DFT results

orthorhombic Fe-Co compound FeCo3 in #25, -0.5% biaxial strain in the (001) plane by EAM (force field) → strain energy Es 0.321 meV atom⁻¹, ⟨σ∥⟩ (tension positive) -1.216 GPa
paraelectric antimony sulfoiodide in #62, +2.4% uniaxial strain along [010], other dimensions held by HSE06@PBE → calculated energy band gap 2.26 eV [measured: unstrained SbSI (paraelectric orthorhombic Pnma): band gap = 1.89 eV (single crystal, 300 K, optical absorption spectroscopy)]
GeNiSi in F-43m, +2% biaxial strain in the (001) plane by PBEsol → N(E) within ~0.2 eV of EF 0.334 states/eV per atom, average Fermi velocity 7.487 10⁵ m/s, strain energy Es 5.398 meV atom⁻¹, ⟨σ∥⟩ (tension positive) 2.996 GPa
PbSnO2 (lead tin oxide), nanosheet by PBEsol → cell length a 3.855 angstrom, ⟨dNN⟩ 2.253 angstrom, z_max − z_min of the atomic positions 2.383 angstrom, distance from oxygen to the closest atom in its first coordination shell 2.239 angstrom, longest O bond length in the first coordination shell 2.294 angstrom
trigonal Mg2CdZn3O6 (magnesium cadmium zinc oxide) in #156 by MACE-MPA-0 (machine-learned potential) → C44 28.37 GPa
face-centered cubic tungsten by PBE → N(E) within ~0.2 eV of EF 1.314 states/eV per atom, average Fermi velocity 4.664 10⁵ m/s
perovskite rubidium manganese fluoride in #221 by WC → magnetic moment 0.00 Bohr magnetons per atom
TiSnS4 in P-3m1, at 2 GPa by PET-MAD-S 1.6+D3(BJ) (machine-learned potential) → volume 20.1 Å3/atom
trigonal Co-Ag-Al compound CoAgAl in #156 by SevenNet-0 (machine-learned potential) → min. optical phonon freq. at Γ (imag. as negative) 82.33 cm-1
PbZnSeTe in R3m by LDA (remark: doubtful) → hole effective mass (harmonic mean over directions) 0.454 m_0
niobium disulfide, nanosheet, on the lattice of NbSe2 by r2SCAN → N(E) within ~0.2 eV of EF 1.018 states/eV per atom
γ-iron orthosilicate in #227, on the lattice of Pd2SiO4 by WC → calculated energy band gap 0.00 eV
L10 CoNi in P4/mmm, at 10 GPa by r2SCAN → magnetic moment 1.26 Bohr magnetons per atom [measured: CoNi (Fm-3m) at ambient pressure: saturation moment per atom = 1.2 μB (extrapolated to 0 K and infinite field, magnetic induction)]
hexagonal WMoS4 (tungsten molybdenum sulfide) in #187, +2% uniaxial strain along [11-20] by GFN1-xTB (tight binding) (remark: doubtful: it relaxed to a cell whose proportions differ from the given one's by over 8%) → calculated energy band gap 0.78 eV [measured: unstrained WMoS4 (alloy, P63/mmc): band gap = 1.4 eV (photoluminescence at ambient conditions)]
MgZnO2 in P3m1 by HSE06 → calculated energy band gap 3.08 eV [measured: MgZnO2 (alloy, P63mc): band gap = 4.5 eV (film)]
rhombohedral Na2HCl in #166, +1% biaxial strain in the (10-10) plane by PBEsol → volume 18.4 Å3/atom
tetragonal SnZnO2 (tin zinc oxide) in #99 by mBJ → conduction-band effective mass 0.59 m_0
orthorhombic VCoSi (vanadium cobalt silicide) in #62, +1.12% shear strain between [001] and [010] by PBEsol → N(E) within ~0.4 eV of EF 0.745 states/eV per atom, strain energy Es 0.599 meV atom⁻¹, tangential stress 1.466 GPa
Co11Pd3 in P3m1 by EAM (force field) → volume 12.1 Å3/atom
hexagonal Ti-Ga compound Ti2Ga in #194 by PET-OMat-S (machine-learned potential) (remark: without LO-TO splitting) → highest Γ-point phonon frequency 288 cm-1
rhombohedral Ru-Ni-Ag-Al compound Ru2NiAgAl4 in #166 by PBE → N(E) within ~0.2 eV of EF 0.519 states/eV per atom
tetragonal Ni-Ag-Cu compound NiAg2Cu4 in #107, -4.5% biaxial strain in the (001) plane, other dimensions held by PET-OMat-S (machine-learned potential) → strain energy Es 50.28 meV atom⁻¹, ⟨σ∥⟩ (tension positive) -15.23 GPa
AsSbSeTe2, nanosheet by HSE06 → E_vac − E_VBM 4.99 eV
tetragonal SrZrO3 in I4/mcm by r2SCAN → volume 14.0 Å3/atom [measured: SrZrO3 (Pnma): volume = 13.79 Å³/atom (diffraction)]